Simulation summary

When ZnTe (F-43m) is measured, the band gap is 2.26 eV (298 K). ZnTe (space group P42/mnm) was studied in DD-RSH-CAM with spin-orbit coupling, where its calculated band gap equals 2.63 eV. Within r2SCANh, Ca3Mg45N32 (space group R3) is found to have a calculated band gap of 2.62 eV. When Ag2S (P21/c) is measured, the band gap is 1.14 eV. Ag2S (space group Cmcm) was studied in DFT-HSE06, where its calculated band gap equals 2.09 eV. Within DFT-r2SCAN, Al3BC (space group P63/mmc) is found to have a calculated band gap of 0.00 eV. LiZn6Mo16TcO56 (space group P1) was studied in DFT-HSE06, where its calculated band gap equals 2.50 eV. Within DFT-HSE06, TlCl3 (space group C2/m) is found to have a calculated band gap of 3.31 eV. ZnAl2SnP4 (space group I-4) was studied in DFT-HSE06, where its calculated band gap equals 2.04 eV. KMnS2 (space group C2/c) was studied in DFT-HSE06, where its calculated band gap equals 1.52 eV. KAgSe (space group P63/mmc) was studied in DFT-HSE06, where its calculated band gap equals 1.06 eV. Na4Si3B3O12Br (space group P-43n) was studied in DFT-HSE06, where its calculated band gap equals 6.96 eV. CsTaS3 (space group P21) was studied in DD-r2SCANH with spin-orbit coupling, where its calculated band gap equals 1.64 eV. Cr3O5 (space group Cmcm) was studied in DFT-r2SCAN, where its calculated band gap equals 0.00 eV. Rb7Ce4GdS12 (space group P2/m) was studied in r2SCANh, where its calculated band gap equals 0.96 eV. Within r2SCAN+rVV10, RhZn6GaSb8 (space group P1) is found to have a calculated band gap of 0.00 eV. CaCdGe2N4 (space group I-4) was studied in evGW0, where its calculated band gap equals 2.95 eV. Sr2BeWO6 (space group Fm-3m) was studied in DFT-HSE06, where its calculated band gap equals 4.09 eV. Cd3SbI3 (space group Cmc21) was studied in DFT-HSE06, where its calculated band gap equals 1.98 eV. Within DFT-r2SCAN, Zr9SiAs8 (space group R-3) is found to have a calculated band gap of 0.00 eV. TlBe31AsTe31 (space group P1) was studied in DFT-r2SCAN, where its calculated band gap equals 1.49 eV. Li5InAs2Te (space group I-4m2) was studied in r2SCANh, where its calculated band gap equals 1.78 eV. ordered Ba0.5Sr0.5PtO3 (space group Pmmn) was studied in DFT-r2SCAN, where its calculated band gap equals 1.22 eV. Within DFT-r2SCAN, B9C3N8 (space group P-4m2) is found to have a calculated band gap of 0.00 eV. Within r2SCAN+rVV10, As2S9 (space group R-3c) is found to have a calculated band gap of 2.04 eV. Rb2BrClF8 (space group Immm) was studied in DFT-r2SCAN, where its calculated band gap equals 3.71 eV. Within DFT-HSE06, Ba2AuI3 (space group P21/m) is found to have a calculated band gap of 2.00 eV. Experimentally, CdS (phase not stated) has a band gap of 2.4 eV (bulk macrocrystals). CdS (space group P63/mmc) was studied in DFT-r2SCAN, where its calculated band gap equals 1.47 eV. As measured, NbRh (P4/mmm) has a band gap of 0 eV (L1_0, a metal, no gap). Within DFT-r2SCAN, NbRh (space group P4/mmm) is found to have a calculated band gap of 0.00 eV. HoOI (space group P4/nmm) was studied in DFT-HSE06 (remark: 4f levels left out), where its calculated band gap equals 4.42 eV. La2AlRhO6 (space group R-3) was studied in DFT-HSE06, where its calculated band gap equals 3.51 eV. Within DFT-HSE06, LiNbSeS (space group Pnma) is found to have a calculated band gap of 1.07 eV. La5Al3Ti3O18 (space group P-1) was studied in DFT-HSE06, where its calculated band gap equals 4.69 eV. When HfN (Fm-3m) is measured, the band gap is 0 eV (a metal, no gap). Within r2SCAN+rVV10, rock-salt HfN (space group Fm-3m) is found to have a calculated band gap of 0.00 eV.